Calculated properties

r²SCAN+U predicts that orthorhombic Cu₂PdO₃ in Cccm has a mass density of 6.88 g/cm^3.
r²SCAN+rVV10 gives monoclinic Se₁₁S in P2 a calculated VBM–CBM gap of 1.1 eV.
HSEsol gives rhombohedral ordered Mg₀.₇₅Cd₀.₂₅Te₂ in R3̄ a high-frequency dielectric constant ε∞ of 9.30, a min ω_opt(Γ) of 46 cm⁻¹ and a highest Γ-point phonon frequency including LO–TO splitting of 256 cm⁻¹.
the Boltzmann equation for a metal (r²SCAN, scaled by Ziman's formula, with PBEsol's spin-orbit correction) predicts that rhombohedral KY₄Bi₂Te₃ in R3̄m (spin-orbit: if heavy) has a phonon-limited resistivity at 77 K from the Ziman formula (r2SCAN, including any spin-orbit correction) of 15.26 uOhm cm.
r2SCAN predicts that zeta-V₄C₃ has a modulus of elasticity in shear of 165 GPa and an elastic modulus of 412 GPa.
r2SCAN gives orthorhombic pentacalcium trialuminate in Cmc2₁ an E_form of -3.3 eV/atom.
HSE06 predicts that Cu2BeSiS4 in I-4 has an E_form of -0.8 eV/atom.
rev-vdW-DF2 gives rhombohedral ordered GeSe₀.₅S₀.₅ in R3m a net magnetization of 0.0 μB/atom.
When Zr5Si3 (P63/mcm) is measured, the volume is 18.71 Å³/atom (diffraction). r2SCAN gives Mn5Si3-type Zr₅Si₃ an atomic volume of 19 Å3/atom.
As measured, HfO2 (P21/c) has a formation enthalpy of -1145 kJ/mol (298 K, Barin thermochemical tables). HSE06 predicts that HfO2 in Pca21 has an E_form of -3.6 eV/atom.
r²SCAN+U predicts that CaMnSi2O6 in C2/c has a largest local moment of 4.22 Bohr magnetons, a magnetisation μ0M of 0.00 T and a min(E_non-FM) − EFM of -9 meV per magnetic atom.
r2SCAN gives TiAuIn in P-4m2 an atomic volume of 21 Å3/atom.